crystal, space group, system, measured, functional, remark, result
TaVO₅, Pm, -, -, r2SCAN, -, calculated smallest direct gap 1.686 eV
rock-salt KBr, Fm-3m, -, volume = 35.94 Å³/atom (diffraction), r2SCAN, -, volume 36.1 Å³ per atom
ScGa₂In₃N₆, C2/m, under uniaxial strain of +1% in the [001] direction, -, PBEsol, -, mean electron effective mass 0.14 electron masses
ordered W₀.₇₅Mo₀.₂₅S₂, Imm2, "+2% strain along [100], no Poisson relaxation", -, PBE+D3(BJ), -, "hole mass (harmonic mean over directions) 0.634 m_e; energy relative to the unstrained cell 4.902 meV/atom; uniaxial stress, positive in tension 4.588 GPa"
SC16 GaAs, -, -, "GaAs (F-43m): bulk modulus = 74.8 GPa (single crystal, 300 K, from single-crystal elastic constants)", GFN1-xTB (tight binding), -, bulk modulus 53 GPa
ordered Ga₀.₆Al₀.₄As, R3m, -, -, MACE-MPA-0+D3(BJ) (machine-learned potential), -, volume 22.8 Å³ per atom
beta-Si₃N₄, -, under uniaxial strain of +2% in the [0001] direction, unstrained Si3N4 (amorphous): band gap = 5.0 eV (stoichiometric), PBEsol, -, calculated band gap 3.74 eV
monoclinic NbTe₂, C2/m, -, -, PBE+D3(BJ), -, density of states at the Fermi level 0.425 states/eV per atom; energy relative to the octahedral (1T) structure -45.33 meV/atom
Tl2ZnCl4, P21, -, -, LDA, doubtful: it relaxed to a cell whose proportions differ from the given one's by over 8%, hole mass (harmonic mean over directions) 1.296 m_e
Sn₂GeSiO₈, I4̄, -, -, PBE, doubtful, hole mass (harmonic mean over directions) 8.751 m_e
Ti4GaC2Bi, P-6m2, +1.5% uniaxial strain along [0001], -, r2SCAN, -, density of states within about 0.2 eV of the Fermi level 0.455 states/eV per atom
IrPt₂NiSi₄, Pm, -, -, PBEsol, -, density of states within about 0.2 eV of the Fermi level 0.246 states/eV per atom
TaWAs2, Pmm2, -1.2% biaxial strain in the (100) plane, -, PBEsol, -, lowest optical phonon at the zone centre (negative if imaginary) 73.94 cm⁻¹
B₂NSb, C2/m, -, -, rev-vdW-DF2, -, mean distance from the Sb site to its 3 nearest neighbours 2.386 Å
Sc₂Co₃Ga₁₀, P4/mbm, -, -, PBE, -, lattice constant a 8.627 Å; lattice constant c 6.212 Å
β-Nb₂N, -, -, "a = 5.267, c = 4.988 Å (β); Nb2N (phase not stated): density = 8.33 g/cm³ (300 K, 32.4 at.% N)", PBEsol, -, density 8.397 g/cm³; mean distance to the nearest neighbour 2.145 Å; lattice constant a 5.259 Å; lattice constant c 4.950 Å; mean distance from the Nb site to its 3 nearest neighbours 2.147 Å
NiAs-type CuSn, P6₃/mmc, -, -, PET-OMAD-S (machine-learned potential), without LO-TO splitting, highest zone-center phonon frequency 232 cm⁻¹
NdAlGe, I4₁md, -, -, SevenNet-l3i5 (machine-learned potential), -, volume 22.5 Å³ per atom
CsCl-type SiCo, -, -, -, r2SCAN, -, net magnetic moment 0.47 μB per atom
In₄AlP₂As₃, C2, -, -, PBEsol, -, hole mass (harmonic mean over directions) 0.085 m_e
Mn₂CuZn, P4/mmm, -, -, SevenNet-0 (machine-learned potential), -, shear modulus (Hill average) 32.03 GPa; Young's modulus (Hill average) 82.96 GPa; highest zone-centre vibration of the computed cell 221.5 cm⁻¹
PtZrSSe₃, -, free-standing 2D crystal, -, HSE06@PBE, doubtful, ionization potential 5.82 eV
GaSc₃SeTe₅, -, free-standing 2D crystal, -, PBEsol, -, formation energy -0.88 eV per atom
TaMo2CrN4, P3m1, -, -, MACE-MPA-0 (machine-learned potential), -, lowest optical phonon at the zone centre (negative if imaginary) 98.90 cm⁻¹